Simulation summary

Experimentally, bulk CaSnO3 (R-3) has a band gap of 4.4 eV (powder, optical absorption). Calculations on a (10-11)-oriented ilmenite-type CaSnO₃ surface (4.5-Å-thick slab) with DFT-LDA yield a theoretical electronic band gap of 2.43 eV.

With PBEsol+D3(BJ), we obtain for InAlO3 in R3c a theoretical electronic band gap of 2.53 eV.

With DFT (PBEsol), we obtain for KInP in P-1 (remark: doubtful: it relaxed to a cell whose proportions differ from the given one's by over 8%) a theoretical electronic band gap of 0.67 eV.

Calculations on BaSrNiSbO₆ in F-43m with r2SCAN meta-GGA yield a theoretical electronic band gap of 0.00 eV.

Calculations on NbW₂ in Cmmm with HSE06 hybrid DFT yield a theoretical electronic band gap of 0.00 eV.

With HSE12s, we obtain for a (100)-oriented ScRhPtIn surface in I-4m2 (10.7-Å-thick slab) a theoretical electronic band gap of 0.00 eV.

Calculations on a (010)-oriented CdSbO₂Cl surface in P2₁/m (8.0-Å-thick slab) with DFT-LDA yield a theoretical electronic band gap of 2.31 eV.

Calculations on the (010) surface of Sr3In4Ga2 in C2/m (7.3 Å film) with DFT (PBEsol) yield a theoretical electronic band gap of 0.00 eV.

Calculations on RbLi₂BiCl₆ in R-3 with HSE06 hybrid DFT yield a theoretical electronic band gap of 4.78 eV.

With HSE06 hybrid DFT, we obtain for the (10-10) surface of Ca2PbBr6 in P-31m (6.3 Å film) a theoretical electronic band gap of 4.49 eV.

With HSE06 hybrid DFT, we obtain for a (010)-oriented Sr₂AgAl surface in P2₁/m (4.7-Å-thick slab) a theoretical electronic band gap of 0.00 eV.

With r2SCAN meta-GGA, we obtain for Mn₂Cr₆Co in Immm (remark: doubtful) a theoretical electronic band gap of 0.00 eV.